Computed values

Within hybrid DFT (HSE06), a Si dopant on a Bi site (Si_Bi) in a sheet of bismuth tellurium iodide (8.33% Si-doped, at an in-plane biaxial strain of +0.75%) is found to have a calculated gap between filled and empty levels of 0.916 eV, a net spin moment of the cell of 1 μB and a largest spin moment on one atom of 0.207 μB.
Within DFT (r2SCAN), Cl substituting for O (3-fold site) in LaTi2BiO6 [R32] (1 in 18) is found to have a substitution energy of 3.21 eV.
Within AM05, Al2InGa3As2N4 [P1] is found to have a mean electron mass of 0.13 m_e.
Within PET-OMat-S (machine-learned potential), a neutral native S interstitial (S_i) in defect chalcopyrite zinc gallium sulfide (35-atom cell, μi = μi(pure element)) is found to have a defect formation energy of 1.92 eV.
A substitutional Ga impurity (Ga_In) in fcc indium metal (1-in-27 replacement) was studied in DFT (LDA), where its density of states within about 0.4 eV of the Fermi level equals 0.421 states/eV per atom.
rutile chromium(IV) oxide [P4_2/mnm] was studied in SevenNet-l3i5 (machine-learned potential), where its volume equals 10.0 Å³/atom. When it is measured, the volume is 9.50 Å³/atom (diffraction).
A film with its surfaces parallel to the (110) planes of Ga2Cu (≈10 Å thick, Ga → Pt substitution at the outermost Ga sites) was studied in PW91, where its density of states within about 0.2 eV of the Fermi level equals 0.469 states/eV per atom.
Within r²SCAN+D3(BJ)-ATM, a (10-11) film of NaNbO3 (about 9 Å thick, with Se for the outermost O) is found to have a calculated band gap of 2.80 eV.